{"compound": "AcRh2Ge2", "space_group": "P4/nmm", "method": "DFT (r2SCAN)", "formation enthalpy [eV per atom]": -0.89}
{"compound": "B-Nb2O5", "space_group": "C2/c", "method": "rev-vdW-DF2", "net spin moment [μ_B/atom]": 0.00}
{"compound": "CeNaCs2F6 elpasolite", "system": "vacancy: Na", "method": "r²SCAN, with the LDA for the positron", "positron lifetime in the defect-free lattice [ps]": 192, "positron fraction within 2 Å of the sodium vacancy V_Na [%]": 68}
{"compound": "Sc15VRu8OsPt7", "space_group": "R3m", "system": "(21-31) surface", "method": "DFT (r2SCAN)", "surface energy σ [J m⁻²]": 2.05}
{"compound": "PtCa3Cs", "space_group": "P21/c", "method": "DFT (r2SCAN)", "volume [A^3/atom]": 48.6}
{"compound": "Ti3Y2Cs2O10(100) surface", "space_group": "C2/c", "method": "r²SCAN+U+rVV10", "VBM depth below vacuum [eV]": 2.89}
{"compound": "ordered Mg0.5Zn0.5O(120) surface", "space_group": "Pna21", "method": "DFT (r2SCAN)", "VBM depth below vacuum [eV]": 5.73}
{"compound": "RuTi23O48(001) surface", "space_group": "Cm", "system": "on: anion", "method": "r²SCAN+U", "E_ads(H) on an anion [eV]": -0.63}
{"compound": "Zn2PI", "space_group": "I-42d", "method": "hybrid DFT (HSE06)", "calculated smallest valence-to-conduction band separation at the same k-point [eV]": 2.84, "calculated band gap including spin-orbit coupling [eV]": 2.68}
{"compound": "SrGe4O9(10-10) surface", "space_group": "P321", "method": "HSE06, as a correction to r²SCAN", "remark": "a learned potential puts a cut that couldn't be used 0.25 J/m² lower", "HSE06 electron affinity [eV]": 3.95, "ionization potential from the HSE06 hybrid functional [eV]": 9.17}
{"compound": "Bi3Rh(001) surface", "space_group": "Pnma", "system": "slab: large", "method": "DFT (r2SCAN)", "meta-GGA (r2SCAN) adsorption energy for *H [eV]": 0.21, "ΔE_CO* (r2SCAN) [eV]": -0.46, "r2SCAN adsorption energy of H relative to that of CO [eV]": 0.66}
{"compound": "Ga2YLaCa2O8(120) surface", "space_group": "Pmc21", "method": "DFT (r2SCAN)", "surface energy σ [J m⁻²]": 1.19}
{"compound": "GaMgON", "space_group": "Pca21", "method": "DFT (r2SCAN)", "formation enthalpy [eV per atom]": -1.68}
{"compound": "beta-lithium orthovanadate", "system": "Va_O^×", "method": "r²SCAN+U", "ΔM_tot per vacancy [μB]": 0.00}
{"compound": "SrCaB10C4N4H6", "space_group": "Cm", "method": "DFT (r2SCAN)", "crystal density [g/cm^3]": 2.40, "formation energy with respect to competing phases [meV atom⁻¹]": 75, "cohesive energy Ec [eV per atom]": 5.60}
{"compound": "Pd4SrNaSi4(001) surface", "space_group": "P4/mmm", "method": "RPBE", "remark": "on (001), next to Si", "DFT-RPBE energy of side-by-side H2 dissociation products [eV]": -0.18}
{"compound": "PtRu3", "space_group": "Pmma", "method": "DFT (r2SCAN)", "B0 [GPa]": 319}
{"compound": "Y5Sc2Ni2", "space_group": "C2/c", "method": "a learned potential, on a structure that the potential relaxed and DFT didn't", "volume of the MLFF-optimized structure without DFT optimization [A^3/atom]": 25.15, "ΔEf with both energy and relaxation from an ML potential instead of DFT [eV per atom]": -0.198, "MLIP energy above competing phases (MLIP-relaxed structure, no DFT relaxation) [meV atom⁻¹]": 30}
{"compound": "ThIBr3(001) surface", "space_group": "C2/m", "method": "r²SCAN+rVV10", "remark": "the crystal distorts in a learned potential", "semilocal EA [eV]": 3.85, "ionization energy (IE) calculated with a semilocal XC functional [eV]": 6.92}
{"compound": "ordered GaSb0.125As0.875", "space_group": "F-43m", "system": "v_As", "method": "a hydrogen-like model (on r²SCAN's band mass)", "remark": "a hydrogen-like estimate", "DD-RSH-CAM depth of the deepest anion vacancy defect level, measured from the nearer of the VBM and CBM [eV]": 0.01, "DD-RSH-CAM donor ionization energy [eV]": 0.01}
{"compound": "PtBaSb(10-13) surface", "space_group": "P63/mmc", "method": "DFT (r2SCAN)", "surface energy σ [J m⁻²]": 0.71}
{"compound": "Zn4CuNdSr3Na2Si5", "space_group": "P63mc", "method": "r²SCAN+rVV10", "remark": "4f moments left out", "net spin moment [μ_B/atom]": 0.00}
{"compound": "Mg2RuO4", "space_group": "P4122", "system": "(110) surface", "method": "DFT (r2SCAN)", "surface energy σ [J m⁻²]": 1.42}
{"compound": "TiNiBa2O6", "space_group": "P-3m1", "method": "r²SCAN+U", "shear modulus [GPa]": 35, "E-modulus [GPa]": 94}
{"compound": "RhPt2PdSe4I2F2", "space_group": "Pm", "method": "rev-vdW-DF2", "crystal density [g/cm^3]": 7.48, "formation energy with respect to competing phases [meV atom⁻¹]": 85, "Fermi-level density of states [per eV per atom]": 0.23}
{"compound": "Al23GdGeSi5O48", "space_group": "Pm", "method": "hybrid DFT (HSE06)", "calculated energy gap [eV]": 6.19}
{"compound": "AlInO3", "space_group": "P63/mmc", "system": "ion: H, by: interstitial, directions: 1", "method": "r²SCAN (on a learned potential's structures, which DFT didn't relax again where its forces were small, with any size correction from that potential's own relaxations)", "hydrogen interstitial migration energy along the most favorable pathway [eV]": 0.39}
{"compound": "YSiTe3", "space_group": "R-3", "method": "r²SCAN+rVV10", "formation enthalpy [eV per atom]": -0.90}
{"compound": "brucite magnesium hydroxide", "method": "r²SCAN+rVV10", "volume [A^3/atom]": 7.8, "experiment": "volume 8.20 Å³/atom (diffraction)"}
{"compound": "Be7Si7B2As16", "space_group": "P-4", "method": "hybrid DFT (HSE06)", "volume [A^3/atom]": 18.1}
{"compound": "NiHf15O32", "space_group": "P1", "system": "(1-31) surface, no spin", "method": "DFT (r2SCAN)", "remark": "may be polar", "surface energy σ [J m⁻²]": 1.42}
{"compound": "CuGaGe2N4", "space_group": "I-4", "method": "a fit to the RPA's screening (on r²SCAN's bands)", "screening parameter μ [Å⁻¹]": 1.42}